Within PET-MAD-S 1.6 (machine-learned potential), InGa$_5$N$_6$ (No. 8) is found to have an atomic volume of 12.0 Å³/atom. CaI2 (Pnnm) (+1.6% uniaxial strain along [010], other dimensions held) was studied in PBEsol, where its minimum optical phonon frequency ω$_{min}$ at the Γ point (imaginary modes negative) equals 30.85 cm^-1, its orientationally averaged electronic relative permittivity ε$_r$,∞ equals 3.941 and its isotropically averaged refractive index n(λ → ∞) equals 1.985. Measurements on unstrained CaI2 (P-3m1) find a refractive index of 1.8 (at 410 nm). ordered Ge$_{0.5}$Si$_{0.5}$O$_2$ (No. 8) (Cm order with 25% unlike pairs) was studied in LDA (remark: doubtful: it includes the strain energy of another functional's geometry), where its formation energy per atom equals -2.45 eV per atom. Within LDA (VWN), Au$_4$CeSi$_2$ (No. 65) (+3% biaxial strain in the (100) plane) is found to have a highest spin magnetic moment among all atomic sites of 0.727 μ_B. Within SevenNet-l3i5+D3(BJ) (machine-learned potential), Sr$_3$Al$_3$Si$_2$TaO$_{14}$ (No. 150) (on the lattice of Sr3Ga3Si2TaO14) is found to have a Hill-averaged shear modulus G$_H$ of 49.85 GPa, a Young's modulus (Voigt–Reuss–Hill average) of 125.9 GPa, a C$_{11}$ of 141.4 GPa, a C$_{12}$ of 52.18 GPa, a C$_{13}$ of 58.55 GPa and a C$_{33}$ of 180.5 GPa. NiPdCoMn (No. 47) (-0.5% biaxial strain in the (001) plane) was studied in PBEsol, where its atomic volume equals 11.9 Å³/atom. Within PET-OMat-S+D3(BJ) (machine-learned potential), CdI2-type SnSe$_2$ (+1.5% uniaxial strain along [11-20]) is found to have a minimum optical phonon frequency ω$_{min}$ at the Γ point (imaginary modes negative) of 124.7 cm^-1. Within HSE06@PBE, GeHf$_2$O$_6$ (No. 21) is found to have a theoretical smallest valence-to-conduction band gap at the same k-point of 6.206 eV. Within rVV10, Fe2PdMn (P3m1) (remark: not the ground state; doubtful: the cell isn't fully relaxed) is found to have an atomic volume of 12.3 Å³/atom. GaAl4P5 (Cm) was studied in PET-OMAD-S+D3(BJ) (machine-learned potential) (remark: without LO-TO splitting), where its highest optical phonon frequency at Γ equals 448 cm^-1. Within revPBE, bcc Fe is found to have a magnetization M of 2.09 μ_B/atom. When Fe (Im-3m) is measured, the saturation moment per atom is 2.22 μB (bulk). FeTeSe (No. 31) was studied in r2SCAN, where its formation energy per atom equals -0.16 eV per atom. Within PBE+U, Mn$_2$Ag$_2$B$_2$O$_7$ (No. 163) is found to have a highest spin magnetic moment among all atomic sites of 4.200 μ_B. Within PBEsol, γ-Si3N4 (Fd-3m) (+2.4% biaxial strain in the (001) plane, other dimensions held) (remark: doubtful) is found to have a directionally averaged hole effective mass (harmonic mean) of 0.798 m₀. Within PBEsol, TiZrBa$_2$O$_6$ (No. 123) (remark: doubtful) is found to have a directionally averaged hole effective mass (harmonic mean) of 1.269 m₀. Within PET-OMat-S (machine-learned potential), In$_6$As$_5$Sb (No. 156) is found to have a formation energy per atom of -0.20 eV per atom. cubic Li3Bi (Fm-3m) was studied in PBE, where its formation energy per atom equals -0.53 eV per atom. Measurements on it find a formation enthalpy of -230 kJ/mol, or -0.6 eV/atom (298 K, thermochemical tables). Within LDA, SnTiCd$_2$O$_6$ (No. 146) (-0.8% biaxial strain in the (0001) plane) is found to have a theoretical smallest valence-to-conduction band gap at the same k-point of 2.254 eV. ZnSeO4 (F-43m) was studied in SevenNet-0 (machine-learned potential), where its atomic volume equals 17.9 Å³/atom. Within r2SCAN, low quartz (SiO$_2$) is found to have a formation energy per atom of -3.06 eV per atom. In experiments on it, the formation enthalpy is -217.5 kcal/mol (quartz, 298 K). Within PBEsol, B2 TiRu is found to have a density of states within about 0.2 eV of the Fermi energy of 0.253 states/eV per atom and a mean Fermi velocity ⟨v$_F$⟩ of 7.108 10⁵ m/s. BiInPd$_4$Y$_4$ (No. 83) was studied in WC, where its density of states within about 0.2 eV of the Fermi energy equals 0.640 states/eV per atom. Within r2SCAN, AgAsSe$_2$ (No. 166) is found to have a unit-cell edge length a of 3.892 Å, a unit-cell edge length c of 19.60 Å, a ρ of 6.600 g/cm3 and a mean nearest-neighbour (NN) spacing of 2.754 Å. As measured, it has a = 3.915, c = 20.376 Å (diffraction). ZnCaO$_2$ (No. 156) was studied in PBE0@PBE, where its theoretical band-gap energy equals 4.77 eV. Within PBE, AuIn$_2$Sb$_3$ (No. 44) is found to have a density of states within about 0.2 eV of the Fermi energy of 0.491 states/eV per atom. Within PBEsol, Cd$_5$LiO$_3$F$_5$ (No. 160) (-1% biaxial strain in the (0001) plane) is found to have a strain energy per atom of 1.061 meV atom⁻¹ and a ⟨σ$_∥$⟩ (tension positive) of -1.066 GPa. In$_3$Y$_2$BN$_6$ (No. 8) was studied in PET-OMat-S (machine-learned potential), where its atomic volume equals 14.9 Å³/atom. LiCs$_2$SbCl$_6$ (No. 123) was studied in PET-OMat-S (machine-learned potential), where its bulk modulus equals 15 GPa. Within PET-OMAD-S (machine-learned potential), AlRu$_2$Ta (No. 123) (-0.75% uniaxial strain along [100]) is found to have an atomic volume of 14.3 Å³/atom. PdTe2 (P-3m1) (+0.8% biaxial strain in the (0001) plane) was studied in MACE-MPA-0 (machine-learned potential), where its strain energy per atom equals 0.995 meV atom⁻¹ and its ⟨σ$_∥$⟩ (tension positive) equals 0.780 GPa. Within SevenNet-l3i5 (machine-learned potential), IrCu7 (P4/mmm) (+0.75% uniaxial strain along [110]) is found to have a strain energy per atom of 0.254 meV atom⁻¹ and a uniaxial stress σ (positive in tension) of 0.864 GPa. Li2Mn3VO8 (C2/m) was studied in PET-OMat-S (machine-learned potential), where its bulk modulus equals 111 GPa.